Computed values

Formula & Symmetry & Case & Theory & Remark & Result & observed \\
\hline
Sc3RuCo2Sn3 & P-62m & - & HSE06 hybrid DFT & - & calculated band gap E$_{g}$ 0.00 eV & - \\
YNi$_{4}$ZnSn$_{2}$ & R-3m, No. 166 & (11-20) slab, 8.4 Å thick film & HSE06 hybrid DFT & - & density of states N(E) averaged over approximately E$_{F}$ ± 0.2 eV 0.493 states/eV per atom & - \\
HfTiNi$_{2}$ & P2$_{1}$/m, No. 11 & (010) slab, 7.9 Å thick film & HSE06 hybrid DFT & - & electron work function 4.06 eV & - \\
KNbO$_{3}$ & R-3, No. 148 & (11-20) slab, 10.9 Å thick film & r2SCAN meta-GGA & - & calculated lowest direct band-gap energy E$_{dir}$ 4.427 eV & - \\
La$_{3}$InSn$_{3}$ & C2/m, No. 12 & - & r2SCAN meta-GGA & - & density of states N(E) averaged over approximately E$_{F}$ ± 0.4 eV 0.644 states/eV per atom & - \\
Mn2CrGeN & I4/mcm & - & MACE-MPA-0 (machine-learned potential) & doubtful & Hill shear modulus 70.26 GPa; modulus of elasticity (Hill average) 177.7 GPa; elastic stiffness constant C$_{11}$ 226.3 GPa; elastic stiffness constant C$_{12}$ 70.92 GPa; elastic stiffness constant C$_{13}$ 61.11 GPa; elastic stiffness constant C$_{33}$ 299.7 GPa & - \\
TiS2I2 & P-1 & sheet, 2 layers & rVV10 & - & VBM depth below vacuum 5.91 eV & - \\
Sb3Te2 & R-3m & (11-20) surface, 10.5 Å film & r²SCAN+SOC & - & density of states N(E) averaged over approximately E$_{F}$ ± 0.2 eV 0.421 states/eV per atom & - \\
Cd$_{3}$HgS$_{3}$Se & Cm, No. 8 & (010) slab, 10.4 Å thick film & r²SCAN+D4 & - & VBM depth below vacuum 6.06 eV & - \\
CsC2N5 & C2/c & (001) surface, 9.0 Å film & r²SCAN+SOC & - & VBM depth below vacuum 6.83 eV & - \\
PbSiC$_{2}$ & Amm2, No. 38 & - & WC & - & calculated band gap E$_{g}$ 0.00 eV & - \\
Y3VO6 & R-3 & - & r2SCAN meta-GGA & - & max. atomic spin moment m$_{s}$ 1.681 μB & - \\
NaH$_{3}$Co$_{2}$Mo$_{2}$O$_{10}$ & C2/m, No. 12 & - & HSE06 hybrid DFT & - & calculated width of the largest electronic gap close to E$_{F}$ 4.015 eV; calculated E$_{gap}$ (HOMO-LUMO) 4.015 eV; max. atomic spin moment m$_{s}$ 2.710 μB & - \\
PtPdCuSn & I-4m2, No. 119 & Pt-site Ni ($\mathrm{Ni_{Pt}}$), site fraction 1/8 & r2SCAN meta-GGA & - & lattice parameter a 4.053 Å; cell parameter along the c axis 7.438 Å; mean distance between the dopant and its 12 nearest neighbours 2.745 Å; relative variation of the volume per atom -0.917 % & - \\
Ni$_{2}$SiO$_{4}$ spinel & - & Ni-site B ($\mathrm{B_{Ni}}$), site fraction 1/8 & r2SCAN meta-GGA & - & substitutional energy 1.13 eV & - \\
InAl$_{3}$P$_{4}$ & Pc, No. 7 & neutral vacancy on the In sublattice ($\mathrm{V_{In}}$), 32-atom host supercell & HSE06 hybrid DFT & doubtful: the cell, or its vacuum, may be too small for this result & average outward displacement of the defect's nearest neighbors 0.270 Å; displacement d$_{max}$ of the most displaced host atom 0.812 Å & - \\
Na2ScCrO4 & P2/m & neutral O vacancy (6-fold site), 32-atom cell & r2SCAN meta-GGA & - & total spin moment m$_{s}$ of the cell 12 μB; max. atomic spin moment m$_{s}$ 2.917 μB & - \\
rock-salt ScSe & - & Sc-site Mo ($\mathrm{Mo_{Sc}}$), site fraction 1/16 & r2SCAN meta-GGA & doubtful & substitutional energy 3.73 eV & - \\
Na2ScSbS4 & P2/m & - & GGA-PBEsol & - & Hill shear modulus 31.92 GPa; modulus of elasticity (Hill average) 79.21 GPa; maximum zone-centre vibrational frequency of the computational cell 297.6 1/cm; isotropic Poisson ratio (VRH) 0.241; longitudinal sound speed in the polycrystalline material 5.274 km s⁻¹; polycrystalline shear wave velocity 3.081 km s⁻¹ & - \\
Ca$_{2}$MoN$_{3}$ & P-1, No. 2 & - & r2SCAN meta-GGA & - & formation energy from the elements -1.10 eV/atom & - \\
Rb4KF5 & Immm & neutral F vacancy (site 2 of 3), 30-atom cell, from the pure elements & r²SCAN+D3(BJ)-ATM & doubtful: it includes the strain energy of another functional's geometry & formation enthalpy 6.48 eV & - \\
Pt$_{4}$SSe$_{5}$Te$_{2}$ & P1, No. 1 & neutral Se interstitial ($\mathrm{Se_{i}}$), 24-atom supercell, elemental reference states & r²SCAN+rVV10 & - & formation enthalpy 1.92 eV & - \\
Y2C & Fd-3m & (001) surface, 10.2 Å film & GGA-PBEsol & - & electron work function 2.91 eV & Y2C (R-3m): work function = 2.9 eV (polycrystal, photoelectron spectroscopy) \\
Rh$_{3}$Pt$_{5}$ & C2, No. 5 & neutral vacancy on the Pt sublattice ($\mathrm{V_{Pt}}$) (next to 6 Pt and 6 Rh), 32-atom host supercell & r2SCAN meta-GGA & - & average outward displacement of the defect's nearest neighbors -0.061 Å; displacement d$_{max}$ of the most displaced host atom 0.095 Å & - \\
SrTe & P63/mmc & - & r2SCAN meta-GGA & - & lattice parameter a 4.665 Å; cell parameter along the c axis 8.115 Å; calculated density 4.673 g/cm3; mean nearest-neighbour (NN) spacing 3.372 Å; mean nearest-neighbour (NN) distance of strontium for a coordination number of 6 3.372 Å & SrTe (rock-salt, Fm-3m): density = 4.83 g/cm³ \\
MoCr2 & P63/mmc & neutral Cr-on-Mo antisite, 36-atom cell & r2SCAN meta-GGA & doubtful & average outward displacement of the defect's nearest neighbors -0.020 Å; displacement d$_{max}$ of the most displaced host atom 0.066 Å & - \\
Cu$_{3}$TaTe$_{4}$ & P-43m, No. 215 & Te-site Bi ($\mathrm{Bi_{Te}}$), site fraction 1/16 & r2SCAN meta-GGA & - & lattice parameter a 5.963 Å; mean distance between the dopant and its 4 nearest neighbours 2.704 Å; relative variation of the volume per atom 0.096 % & - \\
Zr4TaC4 & I4/m & (100) surface, 14.5 Å film & HSE06 hybrid DFT & - & calculated band gap E$_{g}$ 0.00 eV & - \\
CsCdCl$_{2}$Br & P4/mmm, No. 123 & Cl-site Se ($\mathrm{Se_{Cl}}$), site fraction 1/12 & WC & - & total spin moment m$_{s}$ of the cell 1 μB; max. atomic spin moment m$_{s}$ 0.770 μB & - \\
Ti$_{3}$Pt$_{2}$Ga & P4/mmm, No. 123 & neutral vacancy on the Ga sublattice ($\mathrm{V_{Ga}}$), 24-atom supercell, elemental reference states & HSE06 hybrid DFT & doubtful: it includes the strain energy of another functional's geometry & formation enthalpy 2.98 eV & - \\
FeRh$_{4}$ZnSn$_{2}$ & P4/mmm, No. 123 & - & r2SCAN meta-GGA & - & V/N 15.0 Å³/atom & - \\
ScPtSn & - & (10-10) film, ca. 8 Å thick, outermost platinum exchanged for nickel & r2SCAN meta-GGA & - & density of states N(E) averaged over approximately E$_{F}$ ± 0.2 eV 0.832 states/eV per atom & - \\